Calculated properties

## Cd(OH)2 (P-3m1)
HSE06 results
calculated minimum vertical gap between the valence and conduction bands: 3.83 eV

## CdZnSe2 (P-4m2)
HSE06 results
calculated minimum vertical gap between the valence and conduction bands: 1.80 eV
measured: CdZnSe2 (alloy, F-43m): band gap 2.1 eV (experimental value quoted from Adachi's 2009 compilation)

## triclinic CsOH·4H2O (P1, No. 1)
r²SCAN+rVV10 results
calculated minimum vertical gap between the valence and conduction bands: 5.38 eV

## rhombohedral Ca2ZrTeO6 (R3, No. 146)
r²SCAN results
calculated minimum vertical gap between the valence and conduction bands: 3.22 eV

## tetragonal Ba3Br2F4 (I4/mmm, No. 139)
PBE0 results
calculated minimum vertical gap between the valence and conduction bands: 6.94 eV
crystal density: 5.05 g/cm^3
signed distance to the hull of all other phases (positive above): 4 meV/atom

## YCuSe2 (P21/c)
HSE06 results
calculated minimum vertical gap between the valence and conduction bands: 1.79 eV

## rhombohedral LiYS2 (R-3m, No. 166)
r²SCANh results
calculated minimum vertical gap between the valence and conduction bands: 4.04 eV
crystal density: 3.26 g/cm^3
signed distance to the hull of all other phases (positive above): -50 meV/atom

## LuOF (P4/nmm)
r²SCAN results
calculated minimum vertical gap between the valence and conduction bands: 3.59 eV

## AgBiOS (P4/nmm)
HSE06 results
calculated minimum vertical gap between the valence and conduction bands: 1.78 eV

## monoclinic LuBiSe3 (C2/m, No. 12)
HSE06 results
calculated minimum vertical gap between the valence and conduction bands: 2.19 eV

## ilmenite-type CaPbO3 (R-3)
HSE06 results
calculated minimum vertical gap between the valence and conduction bands: 3.06 eV

## tetragonal Tl3Ti2F11 (I4/mmm, No. 139)
r²SCAN results
calculated minimum vertical gap between the valence and conduction bands: 3.92 eV

## tetragonal Rb2RaSiS4 (I-42m, No. 121)
HSE06 results
calculated minimum vertical gap between the valence and conduction bands: 3.99 eV

## tetragonal NaAgF4 (I4/mcm, No. 140)
r²SCAN results
calculated minimum vertical gap between the valence and conduction bands: 1.88 eV

## monoclinic CsPbTaO4 (Cm, No. 8)
HSE06 results
calculated minimum vertical gap between the valence and conduction bands: 3.75 eV

## triclinic Li2Sr2W3O12 (P1, No. 1)
HSE06 results
calculated minimum vertical gap between the valence and conduction bands: 5.99 eV
crystal density: 5.44 g/cm^3
signed distance to the hull of all other phases (positive above): 41 meV/atom

## tetragonal RbCaAs (P4/nmm, No. 129)
HSEsol results
calculated minimum vertical gap between the valence and conduction bands: 2.27 eV
crystal density: 3.25 g/cm^3
signed distance to the hull of all other phases (positive above): -90 meV/atom

## tetragonal BiCuOI2 (P4/nmm, No. 129)
HSE06 results
calculated minimum vertical gap between the valence and conduction bands: 0.98 eV

## orthorhombic NaPrTc2O6 (Pmn2_1, No. 31)
HSE06 results
remark: 4f levels left out
calculated minimum vertical gap between the valence and conduction bands: 2.62 eV

## rhombohedral sodium silanide (R3m, No. 160)
HSE06 results
calculated minimum vertical gap between the valence and conduction bands: 3.35 eV

## orthorhombic BaMnSb2 (Imm2, No. 44)
r²SCAN results
calculated minimum vertical gap between the valence and conduction bands: 0.43 eV

## monoclinic CDA (P2_1, No. 4)
r²SCAN results
calculated minimum vertical gap between the valence and conduction bands: 4.88 eV

## TeO2 (Ama2)
HSE06 results
calculated minimum vertical gap between the valence and conduction bands: 4.88 eV
measured: TeO2 (alpha-TeO2 (paratellurite), P41212): smallest direct gap 3.79 eV (powder, diffuse reflectance spectroscopy)

## monoclinic Cs4Ni3IrO8 (C2/m, No. 12)
r²SCAN results
calculated minimum vertical gap between the valence and conduction bands: 0.25 eV